Zn4CdCuO6 (R3) | CHGNet 0.3.0 (machine-learned potential) | lowest optical phonon at the zone centre (negative if imaginary): 67.78 cm⁻¹
MnCoP (Pnma), -1.5% biaxial strain in the (001) plane | GGA-PBE | calculated band gap: 0.00 eV
SnTiS4 (Imma), +3.6% [010]/[001] shear strain | GGA-PBEsol | energy relative to the unstrained cell: 2.843 meV/atom | shear stress: 1.187 GPa
PtCu2Ti (F-43m) | GGA-PBE | energy of formation: -0.36 eV per atom
Li2TaNbO6 (R3), +2.4% biaxial strain in the (0001) plane, other dimensions held | HSE06 hybrid DFT | calculated band gap: 4.94 eV
Sn3Cu5 (P-6m2) | GGA-PBEsol | density of states within about 0.2 eV of the Fermi level: 0.298 states/eV per atom
1T-platinum diselenide, under biaxial strain of +2.4% in the (0001) plane, other dimensions fixed | PBE+D3(BJ) | mean distance to the nearest neighbour: 2.553 Å | shortest distance from Pt to its first shell of neighbours: 2.553 Å | longest distance from Pt to its first shell of neighbours: 2.553 Å
BST50 (R3m), under biaxial strain of +2% in the (0001) plane, other dimensions fixed | TASK | calculated smallest direct gap: 3.126 eV [measured: BaSrTi2O6 (alloy, Pm-3m): smallest direct gap 3.96 eV (film, optical transmittance)]
strontium copper tungstate (I4/m) | MACE-MPA-0 (machine-learned potential) | volume: 12.9 Å³ per atom [measured: volume 12.40 Å³/atom (diffraction)]
YPbPS (P4/mmm), +2.4% biaxial strain in the (001) plane | GGA-PBE | lattice constant a: 4.204 Å | lattice constant c: 5.798 Å | density: 5.819 g/cm³ | mean distance to the nearest neighbour: 2.899 Å | shortest distance from S to its first shell of neighbours: 2.899 Å | longest distance from S to its first shell of neighbours: 2.973 Å
NiPtMn2 (Pmmm), under biaxial strain of +1.5% in the (001) plane | PW91 (remark: doubtful) | density of states within about 0.2 eV of the Fermi level: 1.323 states/eV per atom | mean Fermi velocity: 2.147 10⁵ m/s
Zn3CdS2Te2 (Cmm2), under biaxial strain of +1% in the (010) plane | Stillinger-Weber (force field) | volume: 25.6 Å³ per atom
rock-salt vanadium mononitride (Fm-3m) | LDA (VWN) | density of states within about 0.2 eV of the Fermi level: 0.834 states/eV per atom | mean Fermi velocity: 4.302 10⁵ m/s
ordered MnS0.5Te0.5 (Pm) | GGA-PBEsol | longest distance from Mn to its first shell of neighbours: 2.318 Å
PtRhCo2 (P3m1) | optB88-vdW (remark: doubtful: it includes the strain energy of another functional's geometry) | energy of formation: 0.07 eV per atom
barium cuprate (Cmcm) | HSE06 hybrid DFT | calculated band gap: 0.00 eV
W3Ni (Fm-3m) | MACE-MPA-0 (machine-learned potential) | elastic constant C11: 232.0 GPa | elastic constant C12: 246.8 GPa | elastic constant C44: 89.84 GPa
CuPdCoFe (Pmmm) | EAM (force field) (remark: doubtful: it relaxed to a cell whose proportions differ from the given one's by over 8%) | shear modulus (Hill average): 46.57 GPa | Young's modulus (Hill average): 126.2 GPa | Poisson's ratio (Hill average): 0.355 | longitudinal speed of sound in a polycrystal: 4.689 km/s | transverse speed of sound in a polycrystal: 2.222 km/s | elastic Debye temperature: 320.4 K
In3Sc2YN6 (P3m1), under biaxial strain of +2% in the (0001) plane, other dimensions fixed | PET-MAD-S 1.6 (machine-learned potential) | energy relative to the unstrained cell: 13.66 meV/atom | mean in-plane stress, positive in tension: 8.366 GPa
Al2YScO6 (R32) | MACE-MPA-0 (machine-learned potential) | volume: 10.0 Å³ per atom
PbVS2 (P63/mmc) | WC | density of states within about 0.2 eV of the Fermi level: 0.375 states/eV per atom
AlRu2Mo (Fm-3m), under 6 GPa pressure | revPBE | volume: 14.1 Å³ per atom
Mg5ZnO6 (C2/m), +1.5% biaxial strain in the (010) plane | GGA-PBE | mean electron mass: 0.31 electron masses
Ta2MoWS8 (P3m1), under biaxial strain of -1% in the (0001) plane | PBE+D3(BJ) | strain normal to the (0001) plane: 0.240 %
HgCaF2I2 (R-3m) | PBE0@PBE | calculated smallest direct gap: 4.748 eV
AlGaInN3 (Cm) | PET-OMat-S (machine-learned potential) | energy of formation: -0.58 eV per atom
TaCoCu (Cmcm) | EAM (force field) | bulk modulus: 174 GPa
NiCo4Mn5 (P4/mmm) | GGA-PBEsol (remark: doubtful) | net moment: 2.06 μB per atom
silver(I,III) oxide (P42/mmc), under biaxial strain of -0.8% in the (001) plane | PET-OMAD-S (machine-learned potential) | energy relative to the unstrained cell: 0.450 meV/atom | mean in-plane stress, positive in tension: -0.626 GPa
Al2Ga2N3Sb (Pm) | PBEsol+D3 | calculated band gap: 0.00 eV
ordered WSe1.5Te0.5 (P21/m) | optB88-vdW (remark: doubtful: it includes the strain energy of another functional's geometry) | energy of formation: -0.37 eV per atom
Zn2MgTe3 (Pmm2) | GGA-PBE | volume: 31.1 Å³ per atom